When RbPdNbS₃ (Cmcm) is calculated with r2SCAN, the average volume per atom is 22 Å³/atom.
When CuTeSe (Pmn2₁) is calculated with r²SCAN+rVV10, the average volume per atom is 22 Å³/atom.
We ran r2SCAN on LaCd₂SbO₆ (R3̄) and found that its average volume per atom is 15 Å³/atom.
We ran r²SCAN+rVV10 on InTaOF₄ (P1̄) and found that its average volume per atom is 16 Å³/atom.
We ran r2SCAN on Zr2ZnN (Cmcm) and found that its average volume per atom is 16 Å³/atom.
When ScNi2Pd2H4 (C2/m) is calculated with r2SCAN, the average volume per atom is 9 Å³/atom.
When Ga₅Si₁₁As₄ (P4̄m2) is calculated with r2SCAN, the average volume per atom is 21 Å³/atom.
When Ca₃LaGa₈ (P6/mmm) is calculated with r2SCAN, the average volume per atom is 23 Å³/atom.
We ran r2SCAN on ThFe₂B₆ (Immm) and found that its average volume per atom is 9 Å³/atom.
We ran r2SCAN on MgPd₂Sn₂ (P3m1) and found that its average volume per atom is 20 Å³/atom.
When Gd₃NF₆ (Imm2) is calculated with r2SCAN, the average volume per atom is 13 Å³/atom.
We ran r2SCAN on Mg₆Hg₃Ga₂ (Ibam) and found that its average volume per atom is 21 Å³/atom.
When yellow TlI is calculated with r²SCAN+rVV10, the average volume per atom is 38 Å³/atom. Experiment gives TlI (Cmcm) a volume of 38.86 Å³/atom (diffraction).
We ran r2SCAN on ThFe₄P₁₂ (Im3̄) and found that its average volume per atom is 14 Å³/atom. Experiment gives it a volume of 13.96 Å³/atom (diffraction).
When Tl₂NiSiS₄ (I4/mcm) is calculated with r²SCAN+rVV10, the average volume per atom is 22 Å³/atom.
When Cs2AuNbS4 (P21/m) is calculated with r²SCAN+rVV10, the average volume per atom is 32 Å³/atom.
We ran r2SCAN on Mn2ON (P4/mmm) and found that its average volume per atom is 10 Å³/atom.
We ran r2SCAN on Ti₂In₅ (Cmmm) and found that its average volume per atom is 22 Å³/atom.
We ran HSE06 on ThZnAsN (P4/nmm) and found that its average volume per atom is 19 Å³/atom.
We ran rev-vdW-DF2 on demicheleite-(I) (BiSI) and found that its average volume per atom is 34 Å³/atom. When it is measured, the volume is 29.62 Å³/atom (diffraction).
When VMoSi₄ (P4/mmm) is calculated with r2SCAN, the average volume per atom is 13 Å³/atom.
When Li2Cd2Al (R-3m) is calculated with r2SCAN, the average volume per atom is 18 Å³/atom.
When RbZn₂Cl₅ (P31m) is calculated with r2SCAN, the average volume per atom is 28 Å³/atom.
We ran r2SCAN on NaAl₂Ge (P4/nmm) and found that its average volume per atom is 20 Å³/atom.
We ran r2SCAN on KHfSe₂ (P6₃/mmc) and found that its average volume per atom is 25 Å³/atom.
We ran r²SCAN+rVV10 on Hf₃ZrHg₅ (I4mm) and found that its average volume per atom is 21 Å³/atom.
We ran r2SCAN on TlLuSe2 (R-3m) and found that its average volume per atom is 28 Å³/atom.
We ran r²SCAN+rVV10 on ZrBeB (Imma) and found that its average volume per atom is 12 Å³/atom.
When MgWP₂ (P6̄m2) is calculated with r²SCAN+rVV10, the average volume per atom is 16 Å³/atom.
When Li₅MgAlSn (R3m) (ISPIN = 1) is calculated with r2SCAN, the average volume per atom is 18 Å³/atom.
We ran r2SCAN on KBaLaTi₃O₉ (Cm) and found that its average volume per atom is 12 Å³/atom.
We ran r2SCAN on Pt3Al (I4/mcm) and found that its average volume per atom is 15 Å³/atom.